First-principles data

| crystal | space group | case | measured | functional | remark | volume [Å³/atom] |
|---|---|---|---|---|---|---|
| trigonal VTa2SiC4 | P3m1 | - | - | PET-OMAD-S (machine-learned potential) | - | 12.4 |
| tetragonal Mn2HgCdS4 | I-42m | - | - | MACE-MPA-0 (machine-learned potential) | - | 24.1 |
| ScMnPb | P4/nmm | - | - | r²SCAN | doubtful | 21.9 |
| trigonal Pd2HfO6 | P-31m | - | - | MACE-MPA-0+D3(BJ) (machine-learned potential) | - | 11.4 |
| rhombohedral YMg2SbO6 | R3 | - | - | SevenNet-0 (machine-learned potential) | - | 12.1 |
| ZnS | P63mc | +1.5% uniaxial strain along [1-100] | unstrained ZnS (16-layer polytype, P63mc): volume 19.78 Å³/atom (diffraction) | r²SCAN | - | 19.7 |
| Ti5In3 | Cmmm | - | - | HISS | - | 18.4 |
| tetragonal Au5Co | P4/mmm | +1.5% biaxial strain in the (001) plane | - | LDA | - | 15.9 |
| tetragonal AlWO4 | I4_1/a | - | AlWO4 (C2/m): volume 9.78 Å³/atom (diffraction) | PET-MAD-S 1.6 (machine-learned potential) | - | 10.1 |
| hexagonal NbU2 | P6/mmm | - | - | HSE03 | - | 18.8 |
| Pt2Cu3 | I4/mmm | - | - | optB88-vdW | - | 13.5 |
| tetragonal ordered Sc0.8Ga0.2N | I-4m2 | - | - | PBEsol | - | 13.7 |
| cubic Cs2SiH6 | Fm-3m | - | - | r²SCAN | - | 17.2 |
| orthorhombic Ag6Ti2HfMg3 | Cmmm | +1% uniaxial strain along [100] | - | r²SCAN | - | 18.0 |
| rhombohedral MnK2GeF6 | R-3 | +1% biaxial strain in the (0001) plane | - | PET-OMat-S (machine-learned potential) | - | 16.4 |
| tetragonal CuAg2Sr2O2Se2 | I4/mmm | - | - | MACE-MPA-0 (machine-learned potential) | - | 18.6 |